{"compound": "Ba8 Cr1 La15 O32", "space_group": "No. 166", "system": "(11-20) slab", "method": "DFT (r2SCAN)", "remark": "may be polar", "surface energy per unit area [J/m^2]": 0.9}
{"compound": "Ga2Si2O7", "space_group": "C2/c", "method": "DFT (r2SCAN)", "self-trapped hole level depth [eV]": 2.38, "E_ST(h⁺) [eV]": 0.95}
{"compound": "Ag2 Se1", "space_group": "No. 62", "measured": "Ag2 Se1 (P212121): volume 19.80 Å³/atom (diffraction)", "method": "r²SCAN+rVV10", "volume [Å^3/atom]": 20}
{"compound": "Ag1 Bi4 I1 Te6", "space_group": "No. 156", "system": "spin-unpolarized", "method": "r²SCAN+D4", "calculated density [g cm⁻³]": 7.36}
{"compound": "Ho2Pt9Ge3", "space_group": "C2/c", "system": "neutral Ho vacancy, Ho-rich", "method": "DFT (r2SCAN)", "E_f [eV]": 4.9}
{"compound": "Ir1 Li1", "space_group": "No. 59", "method": "DFT (r2SCAN)", "magnetization M [Bohr magnetons per atom]": 0.0}
{"compound": "Co1 Sn2", "space_group": "No. 140", "system": "(110) slab", "method": "DFT (r2SCAN)", "surface energy per unit area [J/m^2]": 0.7}
{"compound": "weberite Ca2Sb2O7", "measured": "band gap 4.5 eV (orthorhombic, powder, UV-vis diffuse reflectance)", "method": "G₀W₀@r²SCAN", "calculated fundamental band gap from G₀W₀ [eV]": 4.64}